formula & space group & case & theory & cell volume per atom [A^3/atom] & measured \\
\hline
Sr$_2$AlNbO$_6$ & Fm$\bar{3}$m, No. 225 & +0.75% isotropic strain within the (111) plane & r2SCAN+rVV10 & 11.8 & - \\
Zr$_4$Te$_3$Se$_5$ & Pm, No. 6 & - & r²SCAN & 28.6 & - \\
HfZrTi$_2$Pd$_4$Cu$_4$Ga$_4$ & I$\bar{4}$2m, No. 121 & - & PET-OMat-S (machine-learned potential) & 15.2 & - \\
Ca$_2$Li$_5$Al$_2$ & P4/mmm, No. 123 & - & r²SCAN & 23.1 & - \\
Y$_2$Ir$_6$B & Fm$\bar{3}$m, No. 225 & +1% isotropic strain within the (001) plane & PET-MAD-S 1.6 (machine-learned potential) & 15.7 & - \\
Ta$_2$Ag$_9$Ni & I4/mmm, No. 139 & I4/mmm-type order, 56% pairs of dissimilar atoms & r²SCAN & 16.9 & - \\
Ni$_2$GeS$_4$ & Fd$\bar{3}$m, No. 227 & -3% isotropic strain within the (001) plane & GGA-PBEsol & 16.1 & - \\
Ti$_9$O$_{17}$ & P$\bar{1}$, No. 2 & +1% isotropic strain within the (010) plane & r²SCAN & 10.6 & unstrained Ti9O17 (P-1): volume 10.45 Å³/atom (diffraction) \\